C9H7FeO4 (P-1): theory against experiment

Volume: measured: 10.16 Å³/atom (150 K, diffraction) | calculated: r2SCAN+rVV10 9.71 Å³/atom